First-principles data

- In4AlBi3Sb2 in C2: PBEsol E_mix (ref. In4AlSb5 and In4AlBi5, both I-4) 2.013 meV/atom
- Na3AgCl3Br in Pm-3m: DD-r2SCANH theoretical energy band gap 5.14 eV
- TiOs in R-3m: PBEsol incompressibility 270 GPa
- Ga2AlBSb4 in P3m1: PBEsol minimum optical phonon frequency ω_min at the Γ point (imaginary modes negative) 35.40 cm⁻¹
- Zr3Ti3Al2Si in P-62m: LDA density of states within about 0.2 eV of the Fermi energy 1.261 states/eV per atom
- MgSnTe2 in R-3m, at 2 GPa: PBEsol volume 27.5 Å³ per atom
- Si7C in I-42m: PET-OMat-S (machine-learned potential) average lattice thermal conductivity at 300 K 83.23 W/m·K, κ_ph(300 K) perpendicular to the c axis 88.52 W/m·K, κ_ph ∥ c at 300 K 72.66 W/m·K, lattice thermal conductivity (κ_xx + κ_yy + κ_zz)/3 at 300 K with one isotope per element 87.26 W/m·K
- ordered CdS0.25Se0.75 in Pm, ε_biax = +1.6% in the (001) plane: Stillinger-Weber (force field) volume 27.5 Å³ per atom
- YCuMnGe2 in I-4m2: MACE-MPA-0 (machine-learned potential) Voigt–Reuss–Hill shear modulus 49.12 GPa, VRH Young's modulus 124.6 GPa, elastic constant C11 146.4 GPa, elastic constant C12 62.83 GPa, elastic constant C13 60.15 GPa, elastic constant C33 147.8 GPa
- HfGaAl in Pmma: r2SCAN volume 17.2 Å³ per atom
- Mg4GeSe5 in I4/m: PBEsol (remark: doubtful: two programs disagree under PBEsol) static dielectric constant ε_0 50.2
- ordered In0.25Ga0.5Al0.25Sb0.5As0.5 in Cm, -3% uniaxial deformation along [001], cell otherwise fixed: HSE06 average nearest-neighbour interatomic distance 2.507 Å, shortest center-to-vertex distance in the Al coordination polyhedron 2.448 Å, longest Al bond length in the first coordination shell 2.640 Å
- ordered Ba0.25Sr0.75Si0.25Ge0.75 in Pmm2: r2SCAN+SOC ΔE_f -0.67 eV per atom
- In5GaP5As in P3m1: GFN1-xTB (tight binding) incompressibility 66 GPa
- HfNbTi2C4 in Pmm2: PET-OMAD-S (machine-learned potential) Voigt–Reuss–Hill shear modulus 163.2 GPa, VRH Young's modulus 402.5 GPa, Poisson's ratio ν_H in the Hill approximation 0.233, aggregate compressional wave velocity V_P 7.662 km/s, isotropic aggregate V_S 4.520 km/s, Debye characteristic temperature from elastic data 674.8 K
- CsRbHOI in Cm: SevenNet-l3i5 (machine-learned potential) incompressibility 9 GPa
- YTaN2O in Fmm2: r2SCAN volume 12.4 Å³ per atom
- Hf3TaPd2 in P4mm, with the lattice vectors of Hf3ZrPd2: r2SCAN average nearest-neighbour interatomic distance 2.871 Å, mean distance between the tantalum site and the 14 closest atoms 3.084 Å
- InSnSb in P3m1, [0001] axis strained uniaxially by +0.75%: LAK density of states within about 0.2 eV of the Fermi energy 0.360 states/eV per atom, average Fermi velocity 7.405 10⁵ m/s
- HfSSe in P3m1: HSE06+D3(BJ) theoretical energy band gap 1.06 eV
- ErAuCu4 in F-43m: r2SCAN density of states within about 0.2 eV of the Fermi energy 0.676 states/eV per atom, degree of spin polarisation around E_F -17.77 %, largest atomic spin magnetic moment 2.918 Bohr magnetons
- ZrPd2O6 in P-31m: r2SCAN static dielectric constant ε_0 22.9
- SrScAg5 in I-4m2: r2SCAN volume 21.2 Å³ per atom
- CdHe2HfF6 in Fm-3m, with the lattice vectors of CdHe2TiF6: WC theoretical lowest direct band-gap energy E_dir 7.360 eV
- Mn2FeNi in Pmm2: LDA minimum optical phonon frequency ω_min at the Γ point (imaginary modes negative) 147.1 cm⁻¹
- LuIr in P6_3/mmc, [0001] axis strained uniaxially by +1.2%: MACE-MPA-0 (machine-learned potential) (remark: doubtful: it relaxed to a cell whose proportions differ from the given one's by over 8%) volume 21.8 Å³ per atom [expt.: unstrained LuIr (Pm-3m): volume 18.46 Å³/atom (diffraction)]
- cuprous aluminum tetrabromide (CuAlBr4) in I-4: PET-MAD-S 1.6 (machine-learned potential) minimum optical phonon frequency ω_min at the Γ point (imaginary modes negative) 49.80 cm⁻¹
- AcZn2VN4 in I-42m, [001] axis strained uniaxially by -2%: r2SCAN energy relative to the unstrained structure 1.465 meV/atom, uniaxial stress (+ tensile, − compressive) -1.833 GPa
- Cs3Au2I in Immm, [001] axis strained uniaxially by -2%: HSE06 longest Cs bond length in the first coordination shell 3.859 Å, mean transverse strain ε_trans 0.654 %
- ordered Sn0.5Ge0.5 in P3m1, at a pressure of 3 GPa: LDA density of states within about 0.2 eV of the Fermi energy 0.115 states/eV per atom
- SrZrCu2Zn2 in P-3m1: r2SCAN mass density 6.093 g/cm^3, average nearest-neighbour interatomic distance 2.711 Å, a-axis lattice constant 4.352 Å, c-axis length 7.257 Å, mean distance between the copper site and the 7 closest atoms 2.664 Å
- Cs2Ag2TiSe4 in C222: DD-r2SCANH+SOC theoretical energy band gap 2.71 eV